First-principles data

optB86b-vdW predicts that Ca3Al2Si3O12 [Ia-3d] has an isotropic modulus of rigidity of 102 GPa, a polycrystalline elastic modulus E of 253 GPa, a Poisson's ratio of a randomly oriented polycrystal of 0.240, an elastic stiffness c11 of 308 GPa, an elastic stiffness c12 of 89.3 GPa and an elastic stiffness c13 of 89.3 GPa. As measured, Ca3Al2Si3O12 (Ia-3d) has a shear modulus of 108.9 GPa (cubic garnet, single crystal, Brillouin spectroscopy), a Poisson's ratio of 0.24 (grossular, isotropic mean value for mineral), a C11 of 322 GPa (295 K, Brillouin scattering) and a C12 of 91 GPa (295 K, Brillouin scattering).

RPBE gives ferroelectric NaNO2 an isotropic modulus of rigidity of 9.89 GPa, a polycrystalline elastic modulus E of 25.3 GPa, a Poisson's ratio of a randomly oriented polycrystal of 0.280, an elastic stiffness c11 of 23.2 GPa, an elastic stiffness c12 of 9.6 GPa and an elastic stiffness c13 of 11.5 GPa.

GGA-PBEsol predicts that K2Ca(CO3)2 [R-3m, No. 166] has an isotropic modulus of rigidity of 23.1 GPa, a polycrystalline elastic modulus E of 59.7 GPa, a Poisson's ratio of a randomly oriented polycrystal of 0.295, an elastic stiffness c11 of 120 GPa, an elastic stiffness c12 of 38.2 GPa and an elastic stiffness c13 of 28.3 GPa.

MS2 predicts that B2 YMg has an isotropic modulus of rigidity of 28.2 GPa, a polycrystalline elastic modulus E of 70.2 GPa, a Poisson's ratio of a randomly oriented polycrystal of 0.246, an elastic stiffness c11 of 63.1 GPa, an elastic stiffness c12 of 37.4 GPa and an elastic stiffness c13 of 37.4 GPa. Experimentally, YMg (Pm-3m) has a shear modulus of 26.8 GPa (Voigt average from measured stiffnesses), a C11 of 53.3 GPa and a C12 of 36.4 GPa.